In the lab, unstrained Cr3C2 (Pnma) shows a volume of 8.98 Å³/atom (diffraction). We ran PET-OMAD-S (machine-learned potential) on Cr3C2 in P4/mbm ((110) biaxial strain, ε = +0.5%) and found that its atomic volume is 8 Å3/atom. As measured, C4H10O (P1) at ambient pressure has a volume of 7.99 Å³/atom (110 K, diffraction). When C4H10O in P1 (P = 1.5 GPa) is calculated with rVV10, the atomic volume is 7 Å3/atom. When Cu2ZrS3 in P21/m is calculated with r2SCAN+D3(BJ), the a is 6.539 Å, the lattice constant b is 3.648 Å, the lattice parameter c is 9.585 Å, the density ρ is 4.601 g/cm³, the mean nearest-neighbour distance is 2.329 Å and the conventional unit-cell parameter β is 96.82 degrees. We ran MACE-MPA-0 (machine-learned potential) on TaMoCo5Ru in P4/mmm and found that its atomic volume is 12 Å3/atom. We ran SevenNet-l3i5 (machine-learned potential) on Y4NiGa3 in Imm2 (remark: without LO-TO splitting) and found that its highest-frequency Γ mode without LO–TO splitting is 183 cm^-1. We ran LMBJ on SiGeO4 in I-4 (remark: doubtful) and found that its direction-averaged hole mass m_h (harmonic mean) is 6.789 m₀. When Na4In4Po3Te in Cm is calculated with PET-MAD-S 1.6 (machine-learned potential), the atomic volume is 33 Å3/atom. We ran PET-MAD-S 1.6+D3(BJ) (machine-learned potential) on CaAgTeCl in R-3m and found that its elastic tensor component C44 is 17.09 GPa and its Poisson's ratio from the Hill-averaged bulk and shear moduli is 0.354. We ran PBE+U on Ca3Co2O6 in R-3c and found that its atomic volume is 11 Å3/atom. We ran TASK on Mg2BeCd3Te6 in P3m1 (-1.5% biaxial strain in (0001), no Poisson relaxation) and found that its computed minimum vertical band gap is 2.456 eV. We ran r²SCAN on LaRuMnSi2 in F222 and found that its formation energy is -0.7 eV/atom. We ran GGA-PBEsol on Ga3PAsSb in P3m1 (P3m1 order with 25% unlike pairs) and found that its formation energy is -0.2 eV/atom. When MgIrRuCoC in Pmmm is calculated with MACE-MPA-0 (machine-learned potential), the atomic volume is 12 Å3/atom. We ran MS2 on Nb3VC3 in R3m and found that its computed E_g is 0.0 eV. We ran PBEsol+SOC on Fe2Pd3Ni3 in Pmmm ((001) biaxial strain, ε = -3%) and found that its N(E) within ~0.2 eV of E_F is 0.833 states/eV per atom, its max. atomic spin moment m_s is 3.032 μ_B and its largest orbital moment magnitude on any atom is 0.061 μ_B. We ran HISS on C12H8AgN5O3 in C2 (P = 4 GPa) (remark: doubtful) and found that its direction-averaged hole mass m_h (harmonic mean) is 4.205 m₀. As measured, Ti3Ni4 (R-3) has a volume of 13.23 Å³/atom (diffraction). When Ti3Ni4 in R-3 is calculated with MEAM (force field), the atomic volume is 13 Å3/atom. When La2CI2 in P-3m1 is calculated with SevenNet-l3i5+D3(BJ) (machine-learned potential), the bulk modulus B_0 is 29 GPa. When UPdCu4 in F-43m is calculated with MACE-MPA-0 (machine-learned potential), the atomic volume is 15 Å3/atom. When AgAuAl2O4 in P-6m2 is calculated with GGA-PBEsol, the atomic volume is 11 Å3/atom. We ran GGA-PBEsol on Pd4CuNiIn6 in I4/mmm and found that its N(E) within ~0.4 eV of E_F is 0.309 states/eV per atom, its Voigt–Reuss–Hill shear modulus is 33.77 GPa, its VRH Young's modulus is 93.31 GPa, its elastic tensor component C11 is 192.0 GPa, its elastic tensor component C12 is 75.68 GPa and its elastic tensor component C13 is 123.1 GPa. When BaCoS2O8 in R-3 is calculated with HSE, the max. atomic spin moment m_s is 2.768 μ_B. When La3CuZrS7 in P6_3 is calculated with HISS, the computed minimum vertical band gap is 3.318 eV and the direction-averaged hole mass m_h (harmonic mean) is 1.135 m₀. We ran r2SCAN+rVV10 on BiAs2InSe2Te4 in Pm and found that its computed minimum vertical band gap is 0.348 eV.